HSE03 run on InScSe₂ in P6₃/mmc, No. 194 finished: calculated minimum direct energy gap = 1.563 eV, directionally averaged hole effective mass (harmonic mean) = 0.212 m₀
LDA run on Zn₄PbSSe₄ in R3m, No. 160 finished: calculated minimum direct energy gap = 0.862 eV
mTASK run on SiO2 in P21/c, +0.75% biaxial strain in the (100) plane finished: calculated minimum direct energy gap = 9.403 eV [observed: unstrained SiO2 (P42/mnm): optical gap 8.75 eV (single crystal, 290 K, optical absorption threshold)]
PBEsol run on zircon-type scandium vanadate finished: calculated minimum direct energy gap = 2.613 eV [observed: optical gap 3.49 eV (77 K, lowest band of the luminescence excitation spectrum)]
TASK run on ordered Mg₀.₇₅Hg₀.₂₅Se in P4̄3m, No. 215, (111) in-plane biaxial strain of +2.4%, no out-of-plane cell relaxation finished: calculated minimum direct energy gap = 2.379 eV
r2SCAN run on alpha-zinc pyrovanadate in C2/c, No. 15, under +0.75% shear between [010] and [100] finished: calculated minimum direct energy gap = 2.895 eV
r2SCAN run on arsenic trioxide in P31c, No. 159, under an applied pressure of 10 GPa finished: calculated minimum direct energy gap = 2.723 eV [observed: As2O3 (monoclinic, P21/c) at ambient pressure: band gap 4.0 eV]
HSE06 run on In3BP3As in Amm2 finished: calculated minimum direct energy gap = 0.740 eV